Simulation summary

* B2 RuZr in Pm-3m: PBEsol C44 67.98 GPa, ν (Hill average) 0.313, longitudinal sound velocity v_l (polycrystalline) 5.744 km s⁻¹, transverse acoustic velocity v_T in polycrystalline form 2.996 km s⁻¹, θ_D from elastic constants 389.2 K
* Bi2 Ge1 Te4, free-standing 2D crystal: PBE mean nearest-neighbour distance 3.053 Å, vertical distance between the top and bottom atoms 11.07 Å, lattice parameter along the a axis 4.374 Å, ⟨d_NN⟩ (Ge site, 6-fold coordination) 3.029 Å
* monoclinic Al1 Ga1 in #8: PBEsol D(E) averaged from about 0.2 eV below to about 0.2 eV above E_F 0.390 states/eV per atom
* tetragonal Co3 Fe1 Ni3 Pd1 in #115, ε_[001] = -1.2%, uniaxial: LDA D(E) averaged from about 0.2 eV below to about 0.2 eV above E_F 1.157 states/eV per atom, spin polarisation in the vicinity of the Fermi level -64.03 %, maximum local spin moment 2.507 μB
* trigonal Cd3 Se4 Zn1 in #156, ε_[11-20] = +3%, uniaxial: PBEsol average transverse strain -1.067 %
* trigonal Ca1 O2 Zn1 in #156, -1.5% (11-20) biaxial strain: LDA energy difference ΔE with respect to the unstrained lattice 2.274 meV per atom, average in-plane stress (tensile positive) -1.530 GPa
* tetragonal Na3 O4 V1 in #121, +1.6% (001) biaxial strain: PBEsol lattice parameter along the a axis 5.079 Å, cell parameter along the c axis 9.300 Å, calculated density 2.546 g/cm3, mean nearest-neighbour distance 1.944 Å, minimum distance from V to its nearest neighbors 1.723 Å, longest V bond length in the first coordination shell 1.723 Å; vs experiment: unstrained Na3 O4 V1 (cubic): density = 2.722 g/cm³
* trigonal C3 Hf1 V1 W1 in #164, at p = 10 GPa: PBE (remark: without LO-TO splitting) highest optical phonon frequency at Γ 717 cm⁻¹
* RbAu3AsI in P3m1: PET-OMat-S (machine-learned potential) C11 13.43 GPa, C12 15.43 GPa, C13 6.49 GPa, C33 8.16 GPa, C44 -12.43 GPa
* orthorhombic Ge1 O6 Si2 in #21, ε_[100] = +1.6%, uniaxial: HSE06@PBE calculated VBM–CBM gap 6.37 eV
* monoclinic Al3 N6 Sc2 Y1 in #8: PBEsol calculated VBM–CBM gap 0.89 eV
* CsCl-type TiRu, +1.6% (110) biaxial strain: PBEsol mean atomic volume 14.4 Å^3/atom; vs experiment: unstrained TiRu (Pm-3m): volume = 14.47 Å³/atom (diffraction)
* orthorhombic H4 Mg1 Sr1 in #36: PBE heat of formation -0.39 eV atom⁻¹
* hexagonal WO3 in #191: PBE bulk modulus B_0 178 GPa; vs experiment: WO3 (P21/c): bulk modulus = 27 GPa
* tetragonal Br1 Cl3 Na4 in #139, +0.75% (100) biaxial strain: PBE lowest zone-center optical phonon frequency (negative if imaginary) 70.65 cm⁻¹, average high-frequency dielectric constant 2.560, static refractive index n(0) averaged over directions 1.600
* MgCu3O4 in P-43m, at 4 GPa: PBE lattice parameter along the a axis 4.516 Å, calculated density 5.028 g/cm3, mean nearest-neighbour distance 1.954 Å, minimum distance from O to its nearest neighbors 1.953 Å, longest O bond length in the first coordination shell 1.964 Å, relative change in volume ΔV/V_0 -2.846 %
* orthorhombic Be1 Br1 Cl1 in #46, ε_[001] = +1%, uniaxial: r2SCAN+D3(BJ) longest Cl bond length in the first coordination shell 2.025 Å, average transverse strain -0.278 %
* tetragonal Ga1 In2 Sb3 in #119: PBE+SOC calculated VBM–CBM gap 0.00 eV
* trigonal Mg1 O2 Zn1 in #156: PBE heat of formation -2.02 eV atom⁻¹
* orthorhombic Ag1 Al1 in #59: r2SCAN lowest zone-center optical phonon frequency (negative if imaginary) 98.92 cm⁻¹
* rhombohedral RbGeI3: PBEsol+D3(BJ) calculated VBM–CBM gap 0.28 eV
* wurtzite ZnSe in #186, at p = 2 GPa: r2SCAN mean atomic volume 22.1 Å^3/atom; vs experiment: ZnSe (P63mc) at ambient pressure: volume = 22.39 Å³/atom (diffraction)
* 3R-WS2 in #160: vdW-DF-C09 mean atomic volume 17.4 Å^3/atom; vs experiment: volume = 17.74 Å³/atom (diffraction)
* hexagonal Ga2 S1 Te1 in #187, (0001) in-plane biaxial strain of +1.5%, no out-of-plane cell relaxation: PBE+D3(BJ) energy difference ΔE with respect to the unstrained lattice 3.322 meV per atom, average in-plane stress (tensile positive) 1.460 GPa
* orthorhombic Ge2 N2 O1 in #36, ε_[001] = -0.5%, uniaxial: r2SCAN longest N bond length in the first coordination shell 1.833 Å, average transverse strain 0.058 %
* Sb2 Se1 Te2, free-standing 2D crystal: PBE (remark: without LO-TO splitting) highest optical phonon frequency at Γ 178 cm⁻¹
* hexagonal Ba1 Hf1 S3 in #194: PBE (remark: doubtful: the gap is so narrow that the bands may be inverted) orientationally averaged effective hole mass (harmonic average) 0.937 m₀
* tetragonal Bi1 O2 in #136, ε_[001] = +3.6%, uniaxial: r2SCAN D(E) averaged from about 0.2 eV below to about 0.2 eV above E_F 0.348 states/eV per atom, energy difference ΔE with respect to the unstrained lattice 10.39 meV per atom, σ (uniaxial, tension positive) 6.189 GPa
* SrBi2Cr2O7 in C2: PBE+U maximum local spin moment 2.900 μB
* cubic Cr3 N4 Ti1 in #221: PET-OMat-S (machine-learned potential) mean atomic volume 9.0 Å^3/atom
* monoclinic Ge4 S1 Se2 Te1 in #6, (001) in-plane biaxial strain of +2.25%, no out-of-plane cell relaxation: HSE06 calculated VBM–CBM gap 1.26 eV
* monoclinic Hf1 O8 Si2 Sn1 in #6, Pm chemical order, 44% hetero-pairs: HSE06 (remark: doubtful: a label or description may not fit the structure that was computed) calculated VBM–CBM gap 4.12 eV